[TM] CaPdPO6 (P312), on the lattice of BaPdPO6 (remark: doubtful: the average over energy may be far from the value at the Fermi level itself, and can even change the other way): density of states N(E) averaged over approximately EF ± 0.2 eV = 0.643 states/eV per atom
[GGA-PBEsol] TaMo2CN2 (P3m1): density of states N(E) averaged over approximately EF ± 0.2 eV = 0.337 states/eV per atom
[BEEF-vdW] Nb3B2 (P4/mbm): density of states N(E) averaged over approximately EF ± 0.2 eV = 0.270 states/eV per atom
[DFT-LDA] ordered Ta0.5Nb0.5C (P-3m1), 16 GPa (remark: doubtful): density of states N(E) averaged over approximately EF ± 0.2 eV = 0.461 states/eV per atom
[DFT-LDA] Hf2Zr2CN3 (P3m1), at 1.5 GPa: density of states N(E) averaged over approximately EF ± 0.2 eV = 0.261 states/eV per atom
[HSE] Ca2MgCu4Ga3 (P-4m2): density of states N(E) averaged over approximately EF ± 0.2 eV = 0.352 states/eV per atom
[r2SCAN+D3(BJ)] HfSnS2Te2 (P-3m1), -2% (0001) biaxial strain: density of states N(E) averaged over approximately EF ± 0.2 eV = 0.190 states/eV per atom, average in-plane normal stress (+ tensile, − compressive) = -2.689 GPa
[MS0] CdI2-type VTe2, -1.5% (0001) biaxial strain: density of states N(E) averaged over approximately EF ± 0.2 eV = 0.456 states/eV per atom, avg. Fermi velocity vF = 3.216 10⁵ m/s, spin polarization ratio near the Fermi energy = 61.10 %, max. atomic spin moment ms = 1.510 Bohr magnetons
[BLYP] Pd3Al (Pm-3m): density of states N(E) averaged over approximately EF ± 0.2 eV = 0.737 states/eV per atom, avg. Fermi velocity vF = 3.640 10⁵ m/s
[GGA-PBEsol] LiTiHf2O6 (I4/m): density of states N(E) averaged over approximately EF ± 0.2 eV = 0.399 states/eV per atom
[GGA-PBEsol] Ni4PdAl3 (P4/mmm): density of states N(E) averaged over approximately EF ± 0.2 eV = 0.463 states/eV per atom
[BLYP] Ru9Co (P-6m2): density of states N(E) averaged over approximately EF ± 0.2 eV = 0.883 states/eV per atom, spin polarization ratio near the Fermi energy = -3.96 %, max. atomic spin moment ms = 1.129 Bohr magnetons
[r2SCAN+SOC] Ag7Sn (Fmmm): density of states N(E) averaged over approximately EF ± 0.2 eV = 0.231 states/eV per atom
[MS-PBEl] CoPt3 (Pm-3m), +1% uniaxial strain along [001]: density of states N(E) averaged over approximately EF ± 0.2 eV = 1.370 states/eV per atom, avg. Fermi velocity vF = 3.252 10⁵ m/s, spin polarization ratio near the Fermi energy = -49.26 %, max. atomic spin moment ms = 2.188 Bohr magnetons [experiment: unstrained CoPt3 (Pm-3m): ordered moment = 1.64 μB (for Co, polarized neutron diffraction)]
[PBEsol+SOC] EuSe2 (P4/nmm), lattice fixed to that of LaSe2: density of states N(E) averaged over approximately EF ± 0.2 eV = 1.877 states/eV per atom, max. atomic spin moment ms = 6.297 Bohr magnetons, largest magnitude of the atomic orbital moment μL = 0.616 Bohr magnetons
[DFT-LDA] Ti2TaAl3 (Cmmm): density of states N(E) averaged over approximately EF ± 0.2 eV = 0.690 states/eV per atom
[LDA (VWN)] MgSc2N (P63/mmc): density of states N(E) averaged over approximately EF ± 0.2 eV = 1.019 states/eV per atom
[DFT-LDA] Mg2Fe3Al (R-3m): density of states N(E) averaged over approximately EF ± 0.2 eV = 1.066 states/eV per atom, spin polarization ratio near the Fermi energy = -27.94 %, Voigt–Reuss–Hill shear modulus = 64.12 GPa, VRH Young's modulus = 161.6 GPa, elastic tensor component C11 = 188.9 GPa, elastic tensor component C12 = 78.87 GPa
[revTPSS] RuPd3Ge4 (Pm), +3% (001) biaxial strain: density of states N(E) averaged over approximately EF ± 0.2 eV = 0.424 states/eV per atom
[rMS-RPBEl] CoNi2In (I-4m2): density of states N(E) averaged over approximately EF ± 0.2 eV = 1.315 states/eV per atom, avg. Fermi velocity vF = 1.769 10⁵ m/s, spin polarization ratio near the Fermi energy = -73.72 %, max. atomic spin moment ms = 1.641 Bohr magnetons
[r2SCAN-L] Ti4NiRh (P4/mmm), (001) biaxial strain, ε∥ = -3%, ε⊥ = 0 (remark: doubtful: the average over energy may be far from the value at the Fermi level itself, and can even change the other way): density of states N(E) averaged over approximately EF ± 0.2 eV = 0.640 states/eV per atom
[r²SCAN] Co2CuIn2 (I4/mmm): density of states N(E) averaged over approximately EF ± 0.2 eV = 0.631 states/eV per atom, spin polarization ratio near the Fermi energy = -66.57 %, max. atomic spin moment ms = 1.770 Bohr magnetons
[HSE] TiSb (P213), on the lattice of ZrSb: density of states N(E) averaged over approximately EF ± 0.2 eV = 0.474 states/eV per atom, Voigt–Reuss–Hill shear modulus = 27.78 GPa, VRH Young's modulus = 70.85 GPa, elastic tensor component C11 = 98.05 GPa, elastic tensor component C12 = 29.86 GPa, elastic tensor component C44 = 24.21 GPa
[mTASK] Y4Ag3Cd (P4/mmm): density of states N(E) averaged over approximately EF ± 0.2 eV = 0.510 states/eV per atom